* Zr₅VN₆ (P-3m1): r²SCAN+rVV10 (remark: not the ground state; doubtful) average volume per atom 11 Å³ per atom
* MgZnS2 (R3m), -4.5% biaxial strain in the (0001) plane: r²SCAN average volume per atom 20 Å³ per atom
* Nb8Hf (I4/mmm): GFN1-xTB (tight binding) average volume per atom 20 Å³ per atom
* Nb₅VMo₂ (C2): HSE06 average volume per atom 17 Å³ per atom
* RaSrBr4 (R-3m): PBEsol average volume per atom 36 Å³ per atom
* Cd₄Hg₂Se₂TeS₃ (C2): PBEsol average volume per atom 27 Å³ per atom
* Mg₅NbO₆ (C2/m): PBEsol (remark: doubtful: a missing or small moment may come from starting with too little spin, or none) average volume per atom 10 Å³ per atom
* FeSi-type RuGe, +0.75% equibiaxial strain in (111): HSE06 average volume per atom 14 Å³ per atom
* ordered PtSi₀.₂₅Ge₀.₇₅ (Pm): r²SCAN average volume per atom 16 Å³ per atom
* Mg6ZnO7 (I4/mmm), +1.6% biaxial strain in the (110) plane: rigid-ion Morse (force field) average volume per atom 10 Å³ per atom
* RhAu₃ (Pm-3m): PBEsol average volume per atom 16 Å³ per atom
* ZrGe (Cmcm), -3% biaxial strain in the (001) plane: LDA average volume per atom 17 Å³ per atom
* FePtNi4 (P2/m): r²SCAN average volume per atom 12 Å³ per atom
* MgSnPAs (I212121): LDA average volume per atom 25 Å³ per atom
* NbRh₂Al₃ (P4/mmm): optPBE-vdW average volume per atom 15 Å³ per atom
* PtSeTe (P-3m1), under uniaxial strain of -0.75% in the [1-100] direction: r²SCAN+D3(BJ) average volume per atom 22 Å³ per atom
* CaBi₂TiO₆ (R3), at a pressure of 6 GPa: AM05 average volume per atom 13 Å³ per atom
* BeSiBiSb (Cc): r²SCAN average volume per atom 26 Å³ per atom
* NiAs-type SnCu (P63/mmc), +1.2% biaxial strain in the (10-10) plane: PET-OMAD-S (machine-learned potential) average volume per atom 18 Å³ per atom [experimental value: unstrained SnCu (P63/mmc): volume = 19.33 Å³/atom (diffraction)]
* ScCo2Sn (Fm-3m), -1.5% biaxial strain in the (001) plane: PBEsol average volume per atom 14 Å³ per atom [experimental value: unstrained ScCo2Sn (Fm-3m): volume = 14.81 Å³/atom (diffraction)]
* Hf₂ZnN (R-3m): r²SCAN+D3(BJ)-ATM average volume per atom 15 Å³ per atom
* ordered In₀.₂₅Ga₀.₂₅Al₀.₅Sb (C2/m): HSE06 average volume per atom 25 Å³ per atom
* BaCa₂P₂ (P-3m1), under uniaxial strain of +3% in the [11-20] direction: HSE06 average volume per atom 31 Å³ per atom
* ZrAuGa (F-43m): PBEsol (remark: doubtful: two programs disagree under PBEsol) average volume per atom 20 Å³ per atom